Computed values

| formula | space group | case | theory | remark | result | experiment |
|---|---|---|---|---|---|---|
| ordered Hf0.75Ti0.25SSe | Pm, No. 6 | - | r2SCAN+rVV10 | doubtful: it includes the strain energy of another functional's geometry | formation enthalpy -1.64 eV atom⁻¹ | - |
| LuPb2 | I4/mmm, No. 139 | - | r²SCAN | - | cell volume per atom 28.0 Å^3/atom | volume 30.03 Å³/atom (diffraction) |
| Pb5ZnS5Te | P1, No. 1 | neutral lead vacancy (V_{Pb}) (next to 3 S), supercell of 24 atoms | r²SCAN | - | calculated largest energy gap near the Fermi level 1.276 eV; calculated E_LUMO − E_HOMO 0.242 eV | - |
| Na2NiGaF7 | Imma, No. 74 | substitutional zinc impurity at the sodium site (Zn_{Na}) (site 1 of 2), 1 of 8 replaced | r²SCAN | not the ground state | lattice parameter a 7.118 Å; cell length b 10.35 Å; cell length c 7.333 Å; relative change in volume per atom 0.699 % | - |
| AgAl7 | Fm-3m, No. 225 | substitutional palladium impurity at the silver site (Pd_{Ag}), 1 of 4 replaced | GGA-PBEsol | - | electronic density of states near the Fermi level (within about 0.4 eV) 0.375 states/eV per atom | - |
| Cs2LuAgCl6 | Fm-3m, No. 225 | neutral cesium vacancy (V_{Cs}), relative to the pure elements, supercell of 40 atoms | MS0 | doubtful: it includes the strain energy of another functional's geometry | formation enthalpy 5.09 eV | - |
| BaGaAlS4 | P4/nbm | - | r²SCAN | - | cell volume per atom 25.9 Å^3/atom | - |
| ordered TiPtSe3.5Te0.5 | Pm, No. 6 | neutral platinum-on-titanium antisite (Pt_{Ti}) (site 2 of 2), supercell of 24 atoms | rVV10 | - | electronic density of states near the Fermi level (within about 0.4 eV) 0.377 states/eV per atom | - |
| Rh4Pd | Immm | (001) surface, 20.2 Å film | HSE | - | calculated bandgap 0.00 eV | - |
| InGa2AsSb2 | Cm | (010) surface, 8.6 Å film | GGA-PBEsol | - | calculated direct gap E_g,dir 0.832 eV | - |
| WIrCo2 (010) | Cmcm, No. 63 | 8.9 Å thick film | optB88-vdW | - | electronic density of states near the Fermi level (within about 0.2 eV) 1.149 states/eV per atom; DOS spin polarization near E_F -5.23 %; largest local spin magnetic moment μ_spin 0.615 μB | - |
| TaMo3Se7Cl | Cm, No. 8 | long dopant–dopant distance | r²SCAN | doubtful: it includes the strain energy of another functional's geometry | pair association energy (negative favors association) -1.135 eV | - |
| MgHfSb (001) | P4/nmm, No. 129 | 22.0 Å thick film | HSE | doubtful: it includes the strain energy of another functional's geometry | surface energy σ 0.60 J m-2 | - |
| BaSr8Ca4 (100) | I4/m, No. 87 | 22.1 Å thick film | HSE | - | calculated bandgap 0.00 eV | - |
| beta-Nb2C | P-31m, No. 162 | substitutional zirconium impurity at the niobium site (Zr_{Nb}), 1 of 18 replaced | DFT-LDA | - | electronic density of states near the Fermi level (within about 0.4 eV) 0.551 states/eV per atom | - |
| Si3Ge2Sn | I-4m2, No. 119 | substitutional arsenic impurity at the tin site (As_{Sn}), doped with 20% arsenic | rSCAN | - | calculated largest energy gap near the Fermi level 0.551 eV; calculated E_LUMO − E_HOMO 0.000 eV | - |
| FeCo5 (010) | Cmmm, No. 65 | 10.5 Å thick film | GGA-PBEsol | - | magnetic moment per atom 1.81 μ_B/atom | - |
| MnPt2Se6 | - | As substituting for Se (next to 1 Mn and 2 Pt) in a sheet, 1 in 18 | HSE | - | work function φ 5.71 eV | - |
| famatinite-type Cu3AsSe4 | - | substitutional nitrogen impurity at the selenium site (N_{Se}), 1 of 16 replaced | r²SCAN | - | lattice parameter a 5.491 Å; cell length c 10.89 Å; average nearest-neighbor distance at the 4-coordinate dopant site 1.918 Å; relative change in volume per atom -4.092 % | - |
| SrHgO2 | - | thin (11-20)-oriented layer, approx. thickness 12 Å, Cd instead of the outermost Hg | optB88-vdW | - | calculated direct gap E_g,dir 2.254 eV | - |
| NaAg3TiSe4 | P-43m, No. 215 | substitutional chlorine impurity at the selenium site (Cl_{Se}), 1 of 16 replaced | HSE | doubtful | calculated largest energy gap near the Fermi level 1.222 eV | - |
| NaTcCl6 | R-3m, No. 166 | - | GGA-PBEsol | - | electronic density of states near the Fermi level (within about 0.4 eV) 0.988 states/eV per atom | - |
| Be2SSe | I-42d | - | r²SCAN | - | lattice parameter a 5.021 Å; cell length c 10.03 Å | - |
| MnIr3Al2 | P-3m1, No. 164 | - | MACE-MPA-0 (machine-learned potential) | - | cell volume per atom 13.8 Å^3/atom | - |
| NaSrAs (110) | F-43m, No. 216 | 10.1 Å thick film | revTPSS | - | electron affinity (EA) 2.46 eV | - |
| AuGaBrI3 | P1, No. 1 | two-dimensional structure, number of layers: 1 | PET-OMat-S+D3(BJ) (machine-learned potential) | - | energy of cleavage 0.24 J m-2 | - |
| Tl2SeBr6 (101) | I4/m, No. 87 | 17.7 Å thick film | HSE | - | electron affinity (EA) 4.38 eV | - |
| Na2FeSe2 | Ibam | neutral Na vacancy, 30-atom cell, from the pure elements | r²SCAN | not the ground state | formation enthalpy 2.07 eV | - |
| ordered Hf0.5Ti0.5Se1.5Te0.5 | Pm, No. 6 | two-dimensional structure, number of layers: 1 | HISS | doubtful | calculated bandgap 0.46 eV | - |
| Ru3Ni | P-6m2, No. 187 | substitutional gold impurity at the nickel site (Au_{Ni}), 1 of 9 replaced | BEEF-vdW | doubtful: it includes the strain energy of another functional's geometry | ΔE_sub 0.58 eV | - |
| Hf3Zr3IrSb2 | P31m | Mo substituting for Zr, 1 in 9 | r2SCAN+rVV10 | doubtful: it includes the strain energy of another functional's geometry | ΔE_sub 2.03 eV | - |
| Li2SrGeS4 (100) | I-42m, No. 121 | 16.3 Å thick film | HSE | - | electron affinity (EA) 3.84 eV | - |